{"formula": "FrVTe2 (001)", "sg": "C2/c", "case": "8.5 Å film", "xc": "DFT (r2SCAN)", "VBM depth below vacuum [eV]": 4.19}
{"formula": "AlGa7C6", "sg": "Pm", "xc": "hybrid DFT (HSE06)", "lowest photon energy hν with α ≥ 10 μm⁻¹ [eV]": 3.274, "reflectance R at λ = 589 nm [%]": 27.69, "refractive index at a wavelength of 589 nm": 3.221, "Im(ñ) at 589 nm": 0.006, "refractive index at a wavelength of 193 nm": 2.564, "Im(ñ) at 193 nm": 2.148}
{"formula": "Ru5Pt", "sg": "P-6m2", "xc": "OFR2", "remark": "doubtful: it includes the strain energy of another functional's geometry", "formation enthalpy [eV atom⁻¹]": 0.01}
{"formula": "TiPdAu2 (100)", "sg": "Pmmn", "case": "9.4 Å film", "xc": "rev-vdW-DF2", "remark": "doubtful: it includes the strain energy of another functional's geometry", "surface energy γ [J m-2]": 1.56}
{"formula": "Ra2MgMoO6", "sg": "Fm-3m", "case": "neutral Ra vacancy, 30-atom cell", "xc": "DFT (r2SCAN)", "total spin moment m_s of the cell [Bohr magnetons]": 1.999, "largest atomic spin magnetic moment [Bohr magnetons]": 0.393}
{"formula": "Engel's salt (KMgH9C2O10)", "case": "neutral O interstitial, 46-atom cell", "xc": "DFT-PBEsol", "maximum host-atom displacement Δr_max [Å]": 0.502}
{"formula": "Fe3As (111)", "sg": "Pm-3m", "case": "4.1 Å film", "xc": "MS-B86bl", "total magnetic moment per atom [Bohr magnetons per atom]": 1.85}
{"formula": "Hf2SnS5Se", "case": "sheet", "xc": "DFT-PBEsol", "EA [eV]": 5.49}
{"formula": "Y4Rh3Pd", "sg": "P4/mmm", "case": "Ir atom occupying a Rh lattice site (site 3 of 3), 1 in 12", "xc": "DFT (r2SCAN)", "unit-cell edge length a [Å]": 4.840, "c [Å]": 6.929, "average bond length at the dopant site (8 nearest neighbors) [Å]": 2.954, "ΔV/V (per-atom volumes) [%]": -0.008}
{"formula": "TaWMo2N4", "sg": "C2", "case": "neutral Mo vacancy (site 2 of 2), 24-atom cell", "xc": "optB88-vdW", "density of states N(E) averaged over approximately E_F ± 0.4 eV [states/eV per atom]": 0.325}
{"formula": "VCoNi3Si7", "sg": "Amm2", "xc": "PBEsol+DMFT", "largest persistent d-electron local moment in the paramagnet [Bohr magnetons]": 0.483, "instantaneous d-shell moment (maximum over sites) [Bohr magnetons]": 1.982}
{"formula": "CaPb2", "sg": "Pnma", "xc": "PET-MAD-S 1.6 (machine-learned potential)", "Debye temperature derived from elastic moduli [K]": 112.2}
{"formula": "Y3RhPd2In2Sn", "sg": "Cm", "xc": "HISS", "density of states N(E) averaged over approximately E_F ± 0.4 eV [states/eV per atom]": 0.489}
{"formula": "antiperovskite Y3SnC", "xc": "DFT (r2SCAN)", "density of states N(E) averaged over approximately E_F ± 0.4 eV [states/eV per atom]": 0.416}
{"formula": "K2MoCl4Br2", "sg": "C2/m", "xc": "WC", "density of states N(E) averaged over approximately E_F ± 0.4 eV [states/eV per atom]": 0.413, "degree of spin polarisation around E_F [%]": 99.86, "largest atomic spin magnetic moment [Bohr magnetons]": 1.287}
{"formula": "TaRhCuGa", "sg": "F-43m", "case": "neutral antisite Ta on the Ga sublattice, 32-atom cell, from the pure elements", "xc": "hybrid DFT (HSE06)", "remark": "doubtful: it includes the strain energy of another functional's geometry", "defect formation enthalpy ΔH_f [eV]": 2.81}
{"formula": "PdO2F2", "sg": "P-1", "case": "neutral F vacancy (site 2 of 2), 30-atom cell", "xc": "DFT (r2SCAN)", "total spin moment m_s of the cell [Bohr magnetons]": 1, "largest atomic spin magnetic moment [Bohr magnetons]": 0.164}
{"formula": "Mg6S5Se", "sg": "C2/m", "xc": "r2SCAN+D3(BJ)", "remark": "doubtful", "electron effective mass m* [m0]": 0.34}
{"formula": "V3CrPt12", "sg": "Im-3m", "xc": "SevenNet-l3i5 (machine-learned potential)", "mean atomic volume [Å³ per atom]": 15.1}
{"formula": "NdSc3O8", "sg": "Cm", "xc": "hybrid DFT (HSE06)", "theoretical energy band gap [eV]": 4.87}
{"formula": "Co2PtAl3", "sg": "P4/mmm", "case": "(101) surface, 10.7 Å film", "xc": "DFT (r2SCAN)", "surface energy γ [J m-2]": 2.47}
{"formula": "Cd3HgGe2Te8", "sg": "C2", "xc": "DFT-PBEsol", "hole effective mass (harmonic mean over directions) [m0]": 0.185, "mixing enthalpy with respect to I-42m Hg2GeTe4 and I-42m Cd2GeTe4 [meV/atom]": 0.467}
{"formula": "FeOCl-type zirconium chloronitride", "xc": "rVV10", "theoretical energy band gap [eV]": 1.87, "measured": "ZrNCl (R-3m): band gap 3.0 eV"}
{"formula": "K4ZnBi2", "sg": "C2221", "case": "As substituting for Bi, 1 in 8", "xc": "PET-MAD-S 1.6 (machine-learned potential)", "substitution energy E_sub [eV]": -0.27}